Calculated properties

Task: estimate the HSE06 result for rutile titania.
Answer: cell volume per atom 10.3 Å³ per atom
Measurements on it find a volume of 10.39 Å³/atom (diffraction).

Q: What does r2SCAN+rVV10 give for Sr2HfS4 in Pbam?
A: The cell volume per atom is 24.6 Å³ per atom.

Task: estimate the r2SCAN result for trigonal MoTi2Si2N6 in P-3m1.
Answer: cell volume per atom 10.4 Å³ per atom

Task: estimate the HSE06 result for chalcopyrite In0.5Ga0.5P.
Answer: cell volume per atom 22.9 Å³ per atom

Q: What does r2SCAN give for D8m pentatungsten trisilicide?
A: The cell volume per atom is 14.3 Å³ per atom.

Q: What does HSE06 give for rhombohedral Re3CrCaNa3B8P16 in R3m?
A: The cell volume per atom is 14.2 Å³ per atom.

Q: What does r2SCAN+rVV10 give for epsilon-SnCu3 in Pmmn?
A: The cell volume per atom is 13.8 Å³ per atom.
In the lab, it shows a volume of 14.05 Å³/atom (diffraction).

Task: estimate the r2SCAN result for Zr2O in I41/amd.
Answer: cell volume per atom 15.9 Å³ per atom

Task: estimate the r2SCAN+rVV10 result for trigonal CaSnO2H2S2 in P-3m1.
Answer: cell volume per atom 15.8 Å³ per atom

Q: What does r2SCAN give for orthorhombic NiFeB2 in Pmc21?
A: The cell volume per atom is 8.0 Å³ per atom.

Q: What does r2SCAN give for triclinic TaZr3Hf3GaO16 in P1?
A: The cell volume per atom is 11.0 Å³ per atom.

Task: estimate the r2SCAN result for orthorhombic IrOsRe6 in Pmm2.
Answer: cell volume per atom 14.5 Å³ per atom

Q: What does r2SCAN+rVV10 give for TlBi in Pm-3m?
A: The cell volume per atom is 30.0 Å³ per atom.

Q: What does PBEsol give for V4WB2P2 in Cmce?
A: The cell volume per atom is 11.4 Å³ per atom.

Task: estimate the optB86b-vdW result for Sr2N in R-3m.
Answer: cell volume per atom 28.8 Å³ per atom

Q: What does r2SCAN give for BaLaY3Si3O13 in P21?
A: The cell volume per atom is 13.2 Å³ per atom.

Task: estimate the HSE06 result for tetragonal MgRb2H4 in I4/mmm.
Answer: cell volume per atom 17.5 Å³ per atom

Task: estimate the r2SCAN+U result for tetragonal Cu7CaO8 in P42/m.
Answer: cell volume per atom 10.4 Å³ per atom

Q: What does HSE06+D3 give for orthorhombic CdCa2Sb2 in Pnma?
A: The cell volume per atom is 27.6 Å³ per atom.
In experiments on CdCa2Sb2 (Pnma), the volume is 29.25 Å³/atom (120 K, diffraction).

Q: What does r2SCAN+U give for tetragonal Ag2BiNi2As3O12 in I41/acd?
A: The cell volume per atom is 12.2 Å³ per atom.

Q: What does r2SCAN+rVV10 give for tetragonal BaGe2TeSe4 in I4122?
A: The cell volume per atom is 30.8 Å³ per atom.

Q: What does r2SCAN+U give for trigonal Au3NiO6 in P3121?
A: The cell volume per atom is 16.7 Å³ per atom.

Q: What does r2SCAN give for cubic Al5Bi3O12 in Ia-3d?
A: The cell volume per atom is 11.5 Å³ per atom.

Q: What does r2SCAN give for rhombohedral SrKI3 in R3c?
A: The cell volume per atom is 48.4 Å³ per atom.

Task: estimate the HSE06 result for SiTe2 in Ibam.
Answer: cell volume per atom 40.5 Å³ per atom

Task: estimate the r2SCAN+rVV10 result for trigonal trimagnesium diantimonide (Mg3Sb2) in P-3m1.
Answer: cell volume per atom 25.9 Å³ per atom
As measured, it has a volume of 26.18 Å³/atom (diffraction).

Task: estimate the r2SCAN result for clinopyroxene-type lithium metavanadate.
Answer: cell volume per atom 11.6 Å³ per atom

Task: estimate the PBEsol result for tetragonal Hf4Si3AsTe4 in P-42m.
Answer: cell volume per atom 21.7 Å³ per atom

Task: estimate the r2SCAN result for monoclinic barium orthotellurate (Ba3TeO6) in Cc.
Answer: cell volume per atom 16.6 Å³ per atom

Q: What does r2SCAN give for orthorhombic CuTl2BrCl2 in Cmmm?
A: The cell volume per atom is 28.4 Å³ per atom.

Q: What does PBEsol give for rhombohedral In6AgSe7 in R-3?
A: The cell volume per atom is 23.5 Å³ per atom.

Q: What does r2SCAN give for rhombohedral rubidium disilicate (Rb2Si2O5) in R-3?
A: The cell volume per atom is 17.9 Å³ per atom.